Calculated properties

Compound  Symmetry  Case  experiment  Method  Formation energy from the elements [eV per atom]
CaF$_{10}$Ti$_2$  C2/m  -  -  PBE0  -3.7
PbCd12Zn3S16  I-43m  -  -  r2SCANh  -0.8
Pb2Cu4CdZnSe8  P-42m  -  -  r2SCAN  -0.4
AgNb$_2$Te$_4$  C2/m  -  -  PBEsol  -0.4
Pd$_2$ThY  Amm2  -  -  r2SCAN  -0.9
Co$_4$GaGe$_3$  R3  no spin  -  r2SCAN  -0.1
BaSrNb4N8  P-31m  -  -  r2SCAN  -1.2
brownmillerite Ba$_2$In$_2$O$_5$  -  -  -  r2SCAN+rVV10  -2.4
GeMgS$_4$Zn  I$\bar{4}$  -  -  r2SCAN  -0.9
Ge$_7$N$_{10}$Ra  Pc  -  -  r2SCAN  -0.3
B2 CuZn  -  -  formation enthalpy = -23.9 kJ/mol  r2SCAN+rVV10  -0.1
Ti4N5  I4/m  -  -  r2SCAN+rVV10  -1.8
O$_6$SnTi$_2$  Pnnm  -  -  r2SCAN  -2.8
Ag2MgMnO4  P2/m  -  -  r2SCAN+U  -1.6
AgCu2AsTe4  #121  -  -  r2SCAN  -0.1
Ba$_2$DyO$_{11}$V$_3$  P2$_1$/c  -  -  r2SCAN  -3.1
UVC2  Pnma  -  -  r2SCAN  -0.5
MnSi$_{11}$Y$_{20}$  Amm2  -  -  LDA  -0.7
TaW15B16  C2  -  -  r2SCAN  -0.4
LaPd2O4  I41/a  -  -  r2SCAN  -1.8
HfN$_2$Sr  P4/nmm  -  -  r2SCAN  -1.6
Ga$_2$Mg$_{14}$O$_{17}$  Fmm2  -  -  r2SCAN+U  -2.7
DyGa$_7$La$_{24}$O$_{48}$  Cm  -  -  r2SCAN  -3.4
C$_{16}$Ga$_8$OTi$_{24}$  P$\bar{6}$m2  no spin  -  r2SCAN  -1.0
GeO$_{16}$Pb$_7$  Immm  -  -  r2SCAN  -1.0
B$_{18}$InW$_5$  P3m1  -  -  r2SCAN  -0.1
Ag$_4$AsIn$_3$O$_{32}$Se$_8$  C2/m  -  -  r2SCANh  -0.8
alpha-CsO$_4$Re  -  -  CsO4Re (Pnma): formation enthalpy = -1076 kJ/mol (298 K)  r2SCAN+rVV10  -2.1
Al$_3$CuP$_2$Se$_2$  P$\bar{4}$m2  -  -  HSE06  -0.8
YZrGa  I4/mmm  -  -  PBEsol  -0.5
HfTi$_3$  P6/mmm  no spin  -  r2SCAN+rVV10  0.0
Cu2HgSnSe2S2  C2  -  -  r2SCAN+rVV10  -0.4